Simulation summary

| Compound | Symmetry | System | Method | Remark | Result | measured |
|---|---|---|---|---|---|---|
| TlFr4Br5 (110) | #79 | 16.0-Å-thick slab | MS0 | - | theoretical direct band gap 4.186 eV | - |
| Hg2Zn5Se7 | Imm2 | Cu substituting for Hg, 1 in 4 | r²SCAN+D3(BJ) | doubtful: it includes the strain energy of another functional's geometry | substitution energy E_sub 0.5 eV | - |
| ordered Hf0.5Ti0.5Te1.5Se0.5 | #1 | - | r²SCAN+D3(BJ) | - | theoretical E_gap 0.0 eV | - |
| AlRuBa2O6 | #225 | neutral Ba vacancy, periodic cell with 30 atoms | SOGGA | not the ground state; doubtful: the moment doesn't fit the electron count, so bands are partly filled on this k-mesh | net μ_spin per cell 6.481 μB; largest atomic spin magnetic moment 1.573 μB | - |
| Al2CaTe4 | #66 | Se-on-Te substitution (site 2 of 2), 1-in-16 replacement | PBEsol | - | substitution energy E_sub -0.7 eV | - |
| OsSrO3 (001) | #12 | 16.4-Å-thick slab | r2SCAN | - | avg. NN distance rNN 2.005 Å; z_max − z_min of the slab's atomic positions 14.98 Å; minimum atomic pair distance r_min 1.732 Å | - |
| BaO | F-43m | - | AM05 | - | G_Hill 10.30 GPa; E_Hill 29.07 GPa; elastic modulus C11 60.29 GPa; elastic modulus C12 51.90 GPa; elastic modulus C44 18.48 GPa; Poisson's ratio from the Hill-averaged bulk and shear moduli 0.411 | BaO (Fm-3m): Poisson's ratio = 0.297 (isotropic average of measured elastic constants); BaO (rock salt, Fm-3m): shear modulus = 36.79 GPa (296 K, adiabatic, Hill average of single-crystal constants, ultrasonic pulse) |
| Pd2OCl2 | I41/amd | neutral Pd vacancy, 30-atom cell | r²SCAN+rVV10 | - | net μ_spin per cell 1.998 μB; largest atomic spin magnetic moment 0.319 μB | - |
| ordered Hg0.5Zn0.5Se (110) | #122 | 10.4-Å-thick slab | LDA | - | valence band maximum below the vacuum level 5.7 eV | - |
| Co4Rh (101) | #139 | 10.1-Å-thick slab | BEEF-vdW | - | vacuum work function 4.7 eV | - |
| Co3RuNi2Ga6 | I4mm | - | PBEsol | - | magnetic moment per atom 0.0 Bohr magnetons per atom | - |
| SrAg2InGa | Imm2 | neutral Ag-on-In antisite, 25-atom cell, from the pure elements | PET-OMat-S (machine-learned potential) | - | defect formation enthalpy ΔHf 0.3 eV | - |